Calculated properties

We ran DFT (PBEsol) on KAlSiO4 (I-4) and found that its CBM effective mass is 0.50 m0.
When O1-NiO2 is calculated with r2SCAN+D3(BJ), the lowest Γ-point phonon frequency excluding acoustic modes (imaginary reported as negative) is 531.2 cm-1, the lattice thermal conductivity (κxx + κyy + κzz)/3 at 300 K is 253.9 W m-1 K-1, the κL (⊥ c, 300 K) is 378.7 W m-1 K-1, the lattice thermal conductivity parallel to c (300 K) is 4.216 W m-1 K-1 and the directionally averaged lattice thermal conductivity at 300 K without isotope scattering is 307.3 W m-1 K-1.
When sodium indium niobium oxide (Na2InNbO4) (I-42m, tetragonal) is calculated with DFT (PBEsol), the volume per atom is 16 A^3/atom.
We ran DFT (PBEsol) on yttrium rhodium nickel boride (YRh2NiB) (P4/mmm, tetragonal) (ε_[100] = -1%, uniaxial) (remark: without LO-TO splitting) and found that its maximum zone-center phonon frequency (no LO-TO splitting) is 573 cm-1.
We ran WC on Hf2SnGeO8 (Cmm2, orthorhombic) (remark: doubtful: it includes the strain energy of another functional's geometry) and found that its heat of formation is -2.6 eV per atom.
We ran DFT (PBEsol) on Mg3ZnSe2Te2 (R3m) (remark: doubtful) and found that its ⟨ε∞⟩ is 6.020 and its direction-averaged n(0) is 2.454.
We ran AM05 on In2AlGaP2Sb2 (Pm, monoclinic) and found that its heat of formation is -0.2 eV per atom.
When the Ti-Co-Cu compound Ti3Co2Cu (P-3m1, trigonal) is calculated with DFT-LDA, the density of electronic states g(E) within roughly 0.2 eV on either side of the Fermi level is 1.316 states/eV per atom and the largest atomic spin magnetic moment is 0.001 μ_B.
We ran DFT-LDA on sodium platinum phosphide (Na2PtP2) (Cmcm, orthorhombic) and found that its heat of formation is -0.5 eV per atom.
When cesium lead zinc fluoride (Cs2PbZnF6) (Fm-3m, cubic) is calculated with r2SCAN meta-GGA, the ρ is 5.959 g cm⁻³, the average nearest-neighbor distance is 2.318 Å, the lattice parameter along the a axis is 8.993 Å and the ⟨d⟩ from the Cs site to its 12 NNs is 3.185 Å.
We ran r2SCAN meta-GGA on GeO2 (Ima2) and found that its computed lowest direct bandgap is 4.628 eV. Experiment gives GeO2 (rutile, P42/mnm) a band gap of 4.6 eV (single crystal, spectroscopic ellipsometry).
We ran PBEsol+SOC on In2GaAlP4 (P3m1) (at 4 GPa) and found that its lowest Γ-point phonon frequency excluding acoustic modes (imaginary reported as negative) is 41.25 cm-1.